Simulation summary

Mo8AuNa15O32 [C2/m, monoclinic] | r2SCAN | E_form -2.15 eV/atom
Al7AgF24 [P-1, triclinic] | r2SCAN0 | E_form -3.60 eV/atom
SnOHF [P212121, orthorhombic] | r2SCAN+rVV10 | E_form -1.66 eV/atom
ordered Hf0.25Ti0.75C [Pm-3m, cubic] | r2SCAN | E_form -0.95 eV/atom
ZnMn16Ca7As16 [Cm, monoclinic] | r2SCAN | E_form -0.83 eV/atom
Ca2Tl2Te3 [R-3m, rhombohedral] | r2SCAN+rVV10 | E_form -1.22 eV/atom
SrTl4Te3 [I4/mcm, tetragonal] | r2SCAN+rVV10 | E_form -0.76 eV/atom
W2TaNa10SbS16 [I-4, tetragonal] | r2SCAN | E_form -1.06 eV/atom
GaBiO3 [I4/m, tetragonal] | r2SCAN | E_form -1.67 eV/atom
V3TaO10 [P4, tetragonal] | r2SCAN | E_form -2.63 eV/atom
C2F4 [P21/c, monoclinic] | rev-vdW-DF2 | E_form -1.20 eV/atom
MgCu3Ba6Li7Ge4Si2S24 [P1, triclinic] | r2SCAN | E_form -1.35 eV/atom
Al6Ga2Ru7Li2Na2 [P4/nmm, tetragonal] | r2SCAN+rVV10 | E_form -0.50 eV/atom
beta′-ZnCu | r2SCAN | E_form -0.11 eV/atom [observed: formation enthalpy -23.9 kJ/mol, or -0.124 eV/atom]
orthorhombic CoTe2 [Pnnm] | r2SCAN+rVV10 | E_form -0.19 eV/atom [observed: formation enthalpy -19.5 kcal/mol, or -0.282 eV/atom (measured at 603-723 K, corrected to 298 K with estimated heat capacity change, emf cell)]
Ru2CoSc2Si [Cmcm, orthorhombic] | PBEsol | E_form -0.62 eV/atom
HfMgO3 [P63/mmc, hexagonal] | r2SCAN | E_form -3.30 eV/atom
PaTe3 [P21/m, monoclinic] | optB86b-vdW | E_form -0.74 eV/atom
VRhO4 [Cmcm, orthorhombic] | HSE06 | E_form -1.79 eV/atom
Ba4As2Se [Cc, monoclinic] | r2SCAN | E_form -1.67 eV/atom
CsSc4As2Te3 [P-6m2] | r2SCAN | E_form -1.49 eV/atom
Zr25Te48 [P3, trigonal] | r2SCAN | E_form -1.04 eV/atom
MgZn2S3 [Cmc21] | r2SCAN | E_form -1.20 eV/atom
InLiO2 [P2, monoclinic] | r2SCAN | E_form -1.93 eV/atom
ZrGa3 [I4/mmm] | r2SCAN | E_form -0.51 eV/atom
WB2O6 [P21212] | r2SCAN+U+rVV10 | E_form -2.36 eV/atom
Ag2Mg [P-3m1, trigonal], spin polarization neglected | r2SCAN | E_form -0.05 eV/atom
Dy2O2I [P-3m1, trigonal] | r2SCAN+rVV10 | E_form -3.01 eV/atom
Hf3LiN4 [R-3m, rhombohedral] | r2SCAN | E_form -1.75 eV/atom
AlSc9 [P-6m2, hexagonal] | r2SCAN | E_form -0.03 eV/atom
ordered K0.5Na0.5SnOF3 [Pnma, orthorhombic] | HSE06 | E_form -2.47 eV/atom
Ba3GeO [Imma] | r2SCAN+rVV10 | E_form -1.56 eV/atom